DFT results

With PET-OMAD-S (machine-learned potential), we obtain for monoclinic Zn₃Pt₈ (space group No. 12) a mean atomic volume of 15 Å3/atom. Calculations on the tetragonal Ni₄YbAs₂ (001) surface (space group No. 136) (3.7 Å film) with r2SCAN meta-GGA (remark: doubtful) yield a DOS within ~0.2 eV of EF of 2.315 states/eV per atom. Calculations on monoclinic TaHf₂Se₄Te₂ (space group No. 12) with rVV10 yield an enthalpy of formation of -0.9 eV atom⁻¹. In experiments on NiSb2O6 (tetragonal trirutile, P42/mnm), the band gap is 3.2 eV (powder, nanostructure, UV-vis absorption). With HISS, we obtain for trirutile-type NiSb₂O₆ a computed bandgap energy of 3.7 eV.